Simulation summary

Formula	Space group	System	Functional	Remark	K0 [GPa]	experiment
tetragonal Be3CdO4	I-42m	on the lattice of Be3ZnO4	MACE-MPA-0 (machine-learned potential)	-	243	-
rhombohedral Au4CdGeLa2	R-3m	-	SevenNet-l3i5 (machine-learned potential)	doubtful: it relaxed to a cell whose proportions differ from the given one's by over 8%	75	-
cubic CoSiV	F-43m	-	MACE-MPA-0 (machine-learned potential)	-	193	-
1T-SSeSn	-	-	r2SCAN+D3(BJ)	-	34	-
AlSb	-	-	DFT-LDA	-	56	bulk modulus 56 GPa
tetragonal AgAlC2Mn6	P4/mmm	-	DFT (PBEsol)	-	199	-
trigonal Al4Cu2IrNi3	P3m1	-	PET-OMat-S (machine-learned potential)	-	141	-
fcc Ir	Fm-3m	-	r2SCAN+rVV10	-	388	bulk modulus 360 GPa (fcc, 300 K, MgO pressure medium, to 35 GPa, XRD compression)
hexagonal Co6Ge3Si3Zr	P-6m2	-	MACE-MPA-0 (machine-learned potential)	-	190	-
In3GaYN5	R3m	-	PET-OMat-S (machine-learned potential)	-	120	-
orthorhombic MoO9Te2	Cmmm	-	PET-OMat-S (machine-learned potential)	-	138	-
cubic O3SrZr	Pm-3m	-	rigid-ion Morse (force field)	-	182	O3SrZr (Pnma): bulk modulus 157 GPa (powder, quoted from McKnight et al. and Knight and Bull)
zinc-blende CdSe	F-43m	-	DFT (PBE)	-	46	CdSe (wurtzite, P63mc): bulk modulus 53 GPa
cubic Sn3Sr	Pm-3m	-	DFT (PBE)	-	41	-
cubic perovskite O3PbSn	-	-	DFT (PBE)	-	133	-
hexagonal C4TaV3	P-6m2	-	MACE-MPA-0 (machine-learned potential)	-	224	-